DFT results

MgMn4O8 in R-3m, No. 166 by MS2 -> magnetic moment 0.77 μB per atom
Ca2N (dicalcium nitride) in R-3m, No. 166 by PBE -> ΔEf -0.76 eV atom⁻¹
L12 Pt3Mn in Pm-3m by LDA -> mean atomic volume 14.2 Å^3/atom; vs measured: volume 14.80 Å³/atom (diffraction)
Cr2OSI2 in Pmm2, No. 25, at 3 gigapascals by r²SCAN -> magnetic moment 1.00 μB per atom
Ti4Nb3Al9 in P4/mmm, No. 123, (001) plane strained biaxially by -2% by PET-OMAD-S (machine-learned potential) -> mean atomic volume 15.6 Å^3/atom
W4Ag in Fmmm, No. 69, ε_biax = +2.4% in the (001) plane, all other strains zero by EAM (force field) -> strain energy 32.95 meV per atom, ⟨σ∥⟩ (tension positive) 12.78 GPa
Ga3NPAs in Cm, No. 8 by PET-MAD-S 1.6 (machine-learned potential) -> lowest optical phonon frequency at Γ (imaginary shown as negative) 78.06 1/cm
Zn2HfSnO6 in R3, No. 146 by HSE06@PBE -> calculated Eg 4.57 eV
BiOF (bismuth oxyfluoride) in R-3m, No. 166 by WC -> calculated Eg 2.95 eV; vs measured: BiOF (P4/nmm): optical gap 3.67 eV (from a Tauc plot for an indirect gap, at an unstated temperature, by diffuse reflectance, on a powder)
Ta2O5 (tantalum pentoxide) in Pmmn, No. 59 by PBEsol -> d_max from O to its first coordination shell 2.195 Å
Li2CuO2 (lithium cuprate) in Immm, No. 71 by LDA (remark: doubtful) -> magnetic moment 0.18 μB per atom; vs measured: saturation moment per atom 0.198 μB (single crystal, in a saturating field, 1.45 K, pulsed-field magnetization to 60 T)
PdNi6AuIn4 in Pmm2, -0.8% biaxial strain in the (001) plane by PBE -> length of lattice vector a 4.384 Å, length of lattice vector b 5.151 Å, c 8.947 Å, calculated density 9.163 g/cm^3, mean distance to the closest neighbouring atom 2.567 Å, shortest Pd–X distance (X in the first shell) 2.550 Å
AlB5As6 in P-6m2, No. 187 by LDA -> calculated Eg 0.00 eV
β-silicon nitride, initial structure: P63/m by HSE03 -> calculated Eg 5.50 eV; vs measured: Si3N4 (amorphous): band gap 5.0 eV (stoichiometric)
Na3NbO8 in I-42m, No. 121 by MACE-MPA-0 (machine-learned potential) (remark: without LO-TO splitting) -> highest Γ-point phonon frequency 854 1/cm
ordered In0.5Al0.5N in P3m1, No. 156 by MACE-MPA-0 (machine-learned potential) -> mean atomic volume 13.2 Å^3/atom
rutile nickel fluoride in P4_2/mnm, No. 136, (001) plane strained biaxially by +1.6% by r²SCAN -> calculated direct band gap 3.039 eV; vs measured: unstrained NiF2 (P42/mnm): band gap 9.0 eV
w-boron nitride, (0001) plane strained biaxially by -1.5% by GFN1-xTB (tight binding) -> mean atomic volume 5.7 Å^3/atom; vs measured: unstrained BN (F-43m): volume 5.91 Å³/atom (diffraction)
InAlP2 in Pmc21 by PBEsol (remark: without LO-TO splitting) -> highest Γ-point phonon frequency 429 1/cm
CsSnClI2 in P4/mmm by PW91 -> calculated direct band gap 0.496 eV
zircon-type lutetium phosphate, at 5 gigapascals by PBEsol -> mean atomic volume 11.1 Å^3/atom; vs measured: LuPO4 (I41/amd) at ambient pressure: volume 11.45 Å³/atom (diffraction)
monoclinic hafnium oxide in P2_1/c, No. 14, (100) plane strained biaxially by +3% by HSE06@PBE -> calculated Eg 5.71 eV; vs measured: unstrained HfO2 (monoclinic, P21/c): band gap 5.7 eV
tellurium-I, -3% uniaxial deformation along [1-100] by LDA -> lowest optical phonon frequency at Γ (imaginary shown as negative) 75.06 1/cm
TaS2 (tantalum disulfide), two-dimensional structure, isotropic in-plane strain of -1% by PBE -> work function Φ 5.01 eV